Compound & Space group & Case & experiment & Method & Average volume per atom [Å³/atom] \\
\hline
Ni3Cu3Sn2 & Pmm2 & - & - & DFT (r2SCAN) & 13.2 \\
triclinic SnGeSi₂O₈ & P1 & - & - & DFT (r2SCAN) & 17.8 \\
trigonal Zn₂SeTe & P3m1 & - & - & SevenNet-0 (machine-learned potential) & 26.6 \\
Pt6CoNiSi8 & Cm & +3% biaxial strain in the (001) plane & - & SevenNet-l3i5 (machine-learned potential) & 15.0 \\
tetragonal InS (indium monosulfide) & I4/mcm & +0.75% uniaxial strain along [001] & unstrained InS (Pnnm): volume = 23.29 Å³/atom (diffraction) & SevenNet-0 (machine-learned potential) & 26.2 \\
trigonal GaAlN₂ & P3m1 & -1% uniaxial strain along [1-100] & - & LAK & 11.1 \\
cubic PtCoSi & F-43m & - & - & DFT (r2SCAN) & 13.6 \\
Pt2Ir2SiGe3 & Pm & - & - & PET-OMat-S (machine-learned potential) & 16.1 \\
trigonal MoNbN₂ & P321 & - & - & MACE-MPA-0 (machine-learned potential) & 11.1 \\
alpha-Si3N4 & P31c & at 3 GPa & Si3N4 (P31c) at ambient pressure: volume = 10.49 Å³/atom (diffraction) & GFN1-xTB (tight binding) & 11.3 \\
hexagonal Be₅Hf & P6/mmm & - & - & RPBE & 10.4 \\
trigonal GeSi₅ & P-3m1 & - & - & PET-OMAD-S (machine-learned potential) & 20.4 \\